Computed values

[DFT (PBEsol)] Pb2SSe in C2/m: Debye characteristic temperature from elastic data = 217.1 K
[DFT-LDA] hexagonal diamond silicon in P6_3/mmc: shear modulus (VRH average) = 60.46 GPa, VRH Young's modulus = 149.1 GPa, total energy with respect to the diamond structure = 10.59 meV/atom, ν_VRH = 0.233, Vickers hardness (empirical model) = 9.130 GPa; vs measured: Si (Fd-3m): shear modulus = 65.97 GPa (298 K), Poisson's ratio = 0.279; Si (cubic, Fd-3m): Knoop hardness = 1150 kgf/mm² (298 K); Si (phase not stated): Young's modulus = 165 GPa (melt-infiltrated phase in composite matrix, nanoindentation)
[PBE+U] AlCoLi2F7 in Imma: ΔHf = -3.2 eV/atom
[mBJ] HfZrSi2O8 in I-4m2: harmonic mean of the directional hole effective masses = 2.946 m0
[DFT (PBEsol)] CdNaP in P6_3mc: lowest Γ-point phonon frequency excluding acoustic modes (imaginary reported as negative) = 32.11 cm⁻¹
[LAK] V2TiHfSi4 in Pm: electronic DOS in a window of about ±0.2 eV centered on the Fermi energy = 0.540 states/eV per atom
[PBE+D3(BJ)] Ga3InTe4 in P3m1, +2% equibiaxial strain in (0001): unit cell dimension a = 4.216 Å, c-axis lattice parameter = 16.50 Å, calculated density = 5.456 g cm⁻³, average nearest-neighbour interatomic distance = 2.641 Å, minimum first-shell coordination distance d_min of Te = 2.718 Å, maximum first-shell bond length around tellurium = 2.828 Å
[hybrid DFT (HSE06)] Cs2Sn2Cl3Br3 in Pmm2, +2.4% biaxial strain in the (001) plane: calculated Eg^dir = 1.584 eV; vs measured: unstrained CsSnCl1.5Br1.5 (alloy, Pm-3m): band gap = 2.26 eV (diffuse reflectance)
[MACE-MPA-0 (machine-learned potential)] Pt4SiGe3 in Pm: shear modulus (VRH average) = 48.20 GPa, VRH Young's modulus = 131.1 GPa
[DFT-LDA] Au3K2 in Immm: mean atomic volume = 25 Å3/atom; vs measured: volume = 27.04 Å³/atom (diffraction)
[DFT (PBE)] W3TaCN3 in Cm: electronic DOS in a window of about ±0.2 eV centered on the Fermi energy = 0.520 states/eV per atom
[DFT-LDA] NbTaK2O6 in R3m: ΔHf = -3.0 eV/atom
[DFT (PBE)] Mn2SrBaO6 in P-6m2, in the ferromagnetic phase: mean atomic volume = 14 Å3/atom
[PET-OMAD-S (machine-learned potential)] AlB2-type niobium diboride, -2.4% equibiaxial strain in (0001): lowest Γ-point phonon frequency excluding acoustic modes (imaginary reported as negative) = 402.0 cm⁻¹
[SevenNet-0 (machine-learned potential)] SnNiCu2 in Amm2: shear modulus (VRH average) = 27.82 GPa, VRH Young's modulus = 78.20 GPa, ν_VRH = 0.405, polycrystalline longitudinal sound velocity = 4.368 km s⁻¹, speed of sound (shear waves, polycrystal) = 1.743 km s⁻¹, Debye characteristic temperature from elastic data = 245.1 K
[DFT (r2SCAN)] Co2OS in R-3m, ISPIN = 1 (remark: doubtful): electronic DOS in a window of about ±0.4 eV centered on the Fermi energy = 0.785 states/eV per atom
[revPBE] MnTiCa2O6 in P4/mmm (remark: not the ground state): calculated electronic band gap = 0.0 eV
[DFT (PBEsol)] yttrium oxyselenide in I4/mmm, P = 3 GPa: unit cell dimension a = 3.755 Å, c-axis lattice parameter = 11.79 Å, calculated density = 5.768 g cm⁻³, average nearest-neighbour interatomic distance = 2.395 Å, minimum first-shell coordination distance d_min of Se = 3.222 Å, maximum first-shell bond length around selenium = 4.071 Å
[DFT (PBE)] NiPtSi2 in Pmn2_1, -2% equibiaxial strain in (001): electronic DOS in a window of about ±0.2 eV centered on the Fermi energy = 0.300 states/eV per atom, strain energy = 9.906 meV/atom, mean biaxial stress (tension positive) = -5.771 GPa
[mBJ] Ge9Si7 in Pm, +2.4% biaxial strain in the (100) plane: calculated electronic band gap = 0.5 eV
[DFT-LDA] Nb3Zr5 in Pm: average distance from the Zr site to its 12 nearest neighbors = 3.076 Å
[DFT (PBEsol)] dimanganese arsenide in P4/nmm: mean atomic volume = 13 Å3/atom; vs measured: volume = 14.86 Å³/atom (diffraction)
[PET-OMat-S (machine-learned potential)] GaInPAs in R3m: ΔHf = -0.2 eV/atom
[PBE+U] CuPb2TeO6 in I4/m, +1% equibiaxial strain in (001): magnetic moment per atom = 0.1 μB per atom